LaSe (No. 225), constrained to the LaS lattice by LDA (remark: without LO-TO splitting) → highest zone-center phonon frequency 231 cm⁻¹
CdSiTe₂ (No. 187), constrained to the CdSiSe₂ lattice by LDA (remark: doubtful) → density of states within about 0.2 eV of the Fermi level 0.145 states/eV per atom
ZrTiO4 (I-4m2), +1.5% uniaxial strain along [001] by rigid-ion Morse (force field) → lowest optical phonon at the zone centre (negative if imaginary) 211.7 cm⁻¹
CdCl₆Ni₂, 2D slab by SCAN (remark: doubtful: it includes the strain energy of another functional's geometry) → formation energy -1.2 eV per atom
CGeSi₂ (No. 115), (001) plane strained biaxially by -1% by PBE → strain normal to the (001) plane 0.664 %
HfSe₂Te, 2D slab by SevenNet-l3i5 (machine-learned potential) → formation energy -0.9 eV per atom
ordered W₀.₅Mo₀.₅O₃ (No. 25), (010) plane strained biaxially by +1% by PBE (remark: doubtful: the gap is so narrow that the bands may be inverted) → mean electron effective mass 0.23 electron masses
GeO₈TiZr₂ (No. 82) by PBEsol → formation energy -3.0 eV per atom
Al₅TaTi₂ (No. 25) by PET-OMAD-S (machine-learned potential) → bulk modulus 116 GPa
BaO₃Ti (No. 221), constrained to the BaSnO₃ lattice by PBE → mean distance to the nearest neighbour 2.261 Å, mean distance from the Ti site to its 6 nearest neighbours 2.088 Å
AuC₂N₂Na (No. 148), (0001) plane strained biaxially by +1% by r2SCAN+D4 → mean electron effective mass 0.26 electron masses
SrSnSe3 (Pnma) by PBE → volume 28 Å³ per atom
Ag₂CuSn (No. 25) by TPSS → density of states within about 0.2 eV of the Fermi level 0.268 states/eV per atom
VSi3C4 (P3m1) by vdW-DF2 → density of states within about 0.2 eV of the Fermi level 0.236 states/eV per atom, spin polarisation near the Fermi level -15.87 %, largest spin moment on one atom 0.673 μB
Ge5SiN8 (F-43m), +4.5% uniaxial strain along [111] by HSE06@PBE → theoretical band gap 2.8 eV
CCa₂Si₃ (No. 155), under uniaxial strain of -1.2% in the [1-100] direction by PET-MAD-S 1.6 (machine-learned potential) → energy relative to the unstrained cell 0.649 meV/atom, uniaxial stress, positive in tension -1.026 GPa
In2GaAl2N5 (R3m) by LDA → hole mass (harmonic mean over directions) 0.475 m_e
GaGe₂SbTe₅ (No. 156), (0001) plane strained biaxially by -0.75% by rVV10 → volume 30 Å³ per atom
I₂OSr₂ (No. 65) by r2SCAN+D3(BJ) (remark: doubtful: it includes the strain energy of another functional's geometry) → formation energy -2.4 eV per atom
ScP2S4I (P4/mmm), at 6 GPa by r2SCAN → density of states within about 0.2 eV of the Fermi level 0.234 states/eV per atom
Mg₂O₆SiTi (No. 146) by GW (G₀W₀@PBE) → theoretical band gap 5.7 eV
F₆PtZn (No. 148), under uniaxial strain of -1% in the [11-20] direction by PBEsol → volume 12 Å³ per atom [experiment: unstrained F6PtZn (R-3): volume 12.37 Å³/atom (diffraction)]
ZrCuInBi (P4/nmm), +2% biaxial strain in the (001) plane by PBE → volume 22 Å³ per atom
TiSiO4 (Cmmm), on the lattice of GeSiO4 by mBJ → theoretical smallest direct gap 2.372 eV